{"formula": "RbInHfF6", "sg": "P-31c", "xc": "HSE", "theoretical smallest direct gap [eV]": 3.27, "theoretical fundamental gap including spin–orbit effects [eV]": 3.26, "theoretical smallest direct gap including spin–orbit coupling (SOC) [eV]": 3.26}
{"formula": "NaIr(SO4)2", "sg": "C2/m", "xc": "HSE", "theoretical smallest direct gap [eV]": 3.74, "theoretical fundamental gap including spin–orbit effects [eV]": 3.71, "theoretical smallest direct gap including spin–orbit coupling (SOC) [eV]": 3.71}
{"formula": "Cr(PO4)F", "sg": "C2/c", "xc": "HSE", "theoretical smallest direct gap [eV]": 1.34}
{"formula": "K4Na2Fe(HF2)3F6", "sg": "P2, monoclinic", "xc": "HSE", "theoretical smallest direct gap [eV]": 6.32}
{"formula": "Ba2WO3F4", "sg": "Cc, monoclinic", "xc": "GW (G0W0@r2SCAN)", "theoretical smallest direct gap [eV]": 6.28, "Z factor at the valence band edge": 0.76, "QP renormalization factor Z_CBM": 0.81, "theoretical fundamental gap including spin–orbit effects [eV]": 6.18, "theoretical smallest direct gap including spin–orbit coupling (SOC) [eV]": 6.18}
{"formula": "BaYSi4N7", "sg": "P63mc, hexagonal", "xc": "HSE", "theoretical smallest direct gap [eV]": 4.37, "theoretical fundamental gap including spin–orbit effects [eV]": 4.20, "experiment": "optical gap = 4.9 eV (for creating an exciton, at an unstated temperature, by diffuse reflectance)"}
{"formula": "Ca3Al2P4", "sg": "Pnnm, orthorhombic", "xc": "HSE", "theoretical smallest direct gap [eV]": 1.65, "theoretical fundamental gap including spin–orbit effects [eV]": 1.65}
{"formula": "Cs2Y2ZrSe6", "sg": "C2/m", "xc": "HSE", "theoretical smallest direct gap [eV]": 2.74, "theoretical fundamental gap including spin–orbit effects [eV]": 2.07, "theoretical smallest direct gap including spin–orbit coupling (SOC) [eV]": 2.64}
{"formula": "ludwigite Ni2MnO2(BO3)", "xc": "HSE", "theoretical smallest direct gap [eV]": 2.72}
{"formula": "La2NiHfS5", "sg": "Cmc21, orthorhombic", "xc": "HSE", "theoretical smallest direct gap [eV]": 0.43, "theoretical fundamental gap including spin–orbit effects [eV]": 0.44, "theoretical smallest direct gap including spin–orbit coupling (SOC) [eV]": 0.44}
{"formula": "CsP15", "sg": "P-1, triclinic", "xc": "r2SCAN+rVV10", "theoretical smallest direct gap [eV]": 1.61}
{"formula": "Ba2ZnNpO6", "sg": "Fm-3m, cubic", "xc": "HSE", "theoretical smallest direct gap [eV]": 3.75}
{"formula": "Li3LaCe2S6", "sg": "C2/m", "xc": "r²SCAN", "theoretical smallest direct gap [eV]": 0.68}
{"formula": "K2BiScSe4", "sg": "P2/m, monoclinic", "xc": "HSE", "theoretical smallest direct gap [eV]": 2.55, "theoretical fundamental gap including spin–orbit effects [eV]": 1.83, "theoretical smallest direct gap including spin–orbit coupling (SOC) [eV]": 1.92}
{"formula": "LuAgSe2", "sg": "P212121, orthorhombic", "xc": "HSE", "theoretical smallest direct gap [eV]": 2.08, "theoretical fundamental gap including spin–orbit effects [eV]": 2.07}
{"formula": "Li2AgCrCl6", "sg": "R3, rhombohedral", "xc": "HSE", "theoretical smallest direct gap [eV]": 3.25}
{"formula": "SrTiNiAs2", "sg": "I-4m2", "xc": "HSE", "theoretical smallest direct gap [eV]": 0.61, "theoretical fundamental gap including spin–orbit effects [eV]": 0.45, "theoretical smallest direct gap including spin–orbit coupling (SOC) [eV]": 0.58}
{"formula": "BaGa2SiS6", "sg": "P1, triclinic", "xc": "HSE", "theoretical smallest direct gap [eV]": 3.97, "theoretical fundamental gap including spin–orbit effects [eV]": 3.84, "experiment": "BaGa2SiS6 (alloy, R3): band gap = 3.75 eV; BaGa2SiS6 (trigonal, R3): band gap = 3.75 eV"}
{"formula": "BaAuP", "sg": "P213", "xc": "HSE", "theoretical smallest direct gap [eV]": 1.25, "theoretical fundamental gap including spin–orbit effects [eV]": 0.90, "theoretical smallest direct gap including spin–orbit coupling (SOC) [eV]": 1.06}
{"formula": "Cs3YAc2S6", "sg": "C2/m, monoclinic", "xc": "r2SCAN+rVV10", "theoretical smallest direct gap [eV]": 2.91, "theoretical fundamental gap including spin–orbit effects [eV]": 2.75}
{"formula": "BaGdAgTe2Se", "sg": "Cmcm, orthorhombic", "xc": "r2SCAN+rVV10", "theoretical smallest direct gap [eV]": 1.16, "theoretical fundamental gap including spin–orbit effects [eV]": 0.99}
{"formula": "CaB3O4(OH)3·H2O", "sg": "P21", "xc": "r²SCAN", "theoretical smallest direct gap [eV]": 6.37}
{"formula": "Cs4CmO5", "sg": "I4, tetragonal", "xc": "HSE", "theoretical smallest direct gap [eV]": 0.98}
{"formula": "C3H6N2O4", "sg": "P21/c, monoclinic", "xc": "HSE", "theoretical smallest direct gap [eV]": 5.54, "theoretical fundamental gap including spin–orbit effects [eV]": 5.54}